DFT results

Crystal  Space group  Case  expt.  Theory  Volume [Å³/atom]
Ba2SrCu6Ga3  C2/m, no. 12  -  -  PBEsol  21.3
scandium niobate (ScNbO4)  Pnc2, no. 30  -  -  HISS  11.5
ordered Ge0.25Si0.75  Cc, no. 9  under uniaxial strain of -1.5% in the [100] direction  -  r2SCAN  18.8
InAl3P2As2  R3m, no. 160  -  -  LDA  22.3
10H-SiC  P3m1  -  volume = 10.34 Å³/atom (diffraction)  PBEsol  10.3
Zr2SnS3Se3  P3m1, no. 156  -  -  r2SCAN+D3(BJ)  24.1
La3FeGe  P4mm, no. 99  -  -  AM05  26.5
silver gallium sulfide (AgGaS2)  C2/m, no. 12  -  AgGaS2 (I-42d): volume = 21.30 Å³/atom (diffraction)  r2SCAN  20.4